First-principles data

Mo4Gd2Si5 in Ibam, orthorhombic was studied in PBE+U, where its max. atomic spin moment ms equals 6.910 μ_B.
Within DFT-PBE, NiBr2 in R-3m (+2.4% biaxial strain in the (0001) plane) is found to have a max. atomic spin moment ms of 1.411 μ_B. As measured, unstrained NiBr2 (R-3m) has an ordered moment of 2 μB (for Ni).
Within DFT-PBE, AlCr4CuTe8 in F-43m, cubic (+1.2% uniaxial strain along [110]) is found to have a max. atomic spin moment ms of 2.977 μ_B, a strain energy of 0.688 meV per atom and a tension-positive uniaxial stress of 0.702 GPa.
Within DFT (r2SCAN), AgNiTiO4 in Imma is found to have a max. atomic spin moment ms of 1.410 μ_B.